DFT results

| compound | symmetry | system | experiment | functional | compression modulus [GPa] |
|---|---|---|---|---|---|
| chalcopyrite CuGaTe2 | No. 122 | - | bulk modulus 44 GPa (chalcopyrite) | r2SCAN+rVV10, Reuss's bound at 300 K | 56 |
| rock-salt RbCl | - | - | bulk modulus 15.6 GPa (rocksalt, 293 K) | DFT (r2SCAN) | 17 |
| KF | Fm-3m | - | bulk modulus 29.3 GPa (carobbiite, static compression) | vdW-DF-cx | 30 |
| ulexite (NaCaB5O6(OH)6·5H2O) | - | - | - | revPBE+D3, Reuss's bound, as under hydrostatic pressure | 35 |
| zircon (ZrSiO4) | - | - | bulk modulus 227 GPa (zircon, tetragonal, single crystal, high-pressure single-crystal XRD) | revPBE | 193 |
| CdI2-type CoBr2 | - | - | bulk modulus 24.9 GPa | DFT (r2SCAN) | 17 |
| NH4Cl | No. 215 | - | NH4Cl (solid, Pm-3m): bulk modulus 18.5 GPa (single crystal, 290 K, single-crystal elastic constants) | vdW-DF-cx | 26 |
| hexagonal HoMnO3 | No. 185 | - | - | vdW-DF-cx | 167 |
| MnSiO3 | No. 14 | - | bulk modulus 102 GPa (clinopyroxene P21/c) | r2SCAN+rVV10, Reuss's bound, as under hydrostatic pressure | 77 |
| rock-salt CsF | No. 225 | - | bulk modulus 25 GPa | r2SCANh | 26 |
| chalcopyrite CuInTe2 | - | - | bulk modulus 36 GPa | hybrid DFT (HSE06) | 46 |
| skutterudite PrRu4P12 | - | - | bulk modulus 207 GPa (filled skutterudite) | SCAN | 178 |
| zinc-blende AlP | - | - | bulk modulus 95 GPa | DFT (r2SCAN) | 90 |
| IrAs3 | No. 204 | with r2SCAN cell and atomic positions | bulk modulus 150 GPa (skutterudite) | RPA | 143 |
| ferroelectric NaNO2 | - | - | bulk modulus 21.9 GPa (single crystal, X-ray diffraction in a diamond anvil cell) | HSEsol, Reuss's bound, as under hydrostatic pressure | 27 |
| D024 TiNi3 | - | - | - | DFT-PBE | 193 |
| CdSb | Pbca | - | - | revPBE | 35 |
| calcite-type MgCO3 | - | - | bulk modulus 113.8 GPa (calcite type, 298 K, adiabatic, Hill average from measured single-crystal stiffnesses, ultrasonic pulse) | HSEsol | 120 |
| AlB2-type ScB2 | - | - | bulk modulus 196 GPa (powder, high-pressure X-ray diffraction) | rev-vdW-DF2 | 195 |
| fluorite ThO2 | - | - | bulk modulus 193 GPa (fluorite, single crystal, from stiffness constants) | B3LYP | 191 |
| CaIrO3 | No. 63 | - | bulk modulus 180.2 GPa (powder, in situ x-ray diffraction under pressure) | PBEsol, Reuss's bound at 300 K, on the crystal relaxed again in that | 165 |
| cubic EuF2 | - | - | bulk modulus 64.4 GPa (fluorite, single crystal, 300 K, adiabatic, from single-crystal constants, ultrasonic pulse) | DFT-PBE | 66 |
| Re2P | No. 62 | - | bulk modulus 304 GPa (powder) | DFT-PBEsol | 325 |
| hexagonal Ti5Si3 | - | - | bulk modulus 140 GPa (single crystal, Hill average of elastic constants measured by resonance) | OFR2 | 149 |
| hP12-WB2 | No. 194 | - | bulk modulus 349 GPa (powder, ultrasonic) | PBE0 | 350 |
| AlB2-type MgB2 | No. 191 | - | bulk modulus 151 GPa (X-ray powder diffraction in diamond anvil cell) | HSE06+D3 | 163 |
| hcp Cd | P63/mmc | - | bulk modulus 46.7 GPa (hcp) | PBE+D3, Reuss's bound, as under hydrostatic pressure | 51 |
| rock-salt EuTe | No. 225 | - | bulk modulus 35.7 GPa (77.6 K) | r2SCAN+D4 | 36 |
| rock-salt RbBr | - | - | bulk modulus 13.8 GPa | r2SCAN+D3 | 15 |
| Al | Fm-3m | - | bulk modulus 76 GPa (fcc) | BEEF-vdW | 83 |
| SrIn2As2 | No. 194 | - | - | vdW-DF-cx | 48 |
| BiMn2O5 | Pbam | - | bulk modulus 138 GPa (synchrotron powder XRD in diamond anvil cell) | LDA, Reuss's bound, as under hydrostatic pressure | 171 |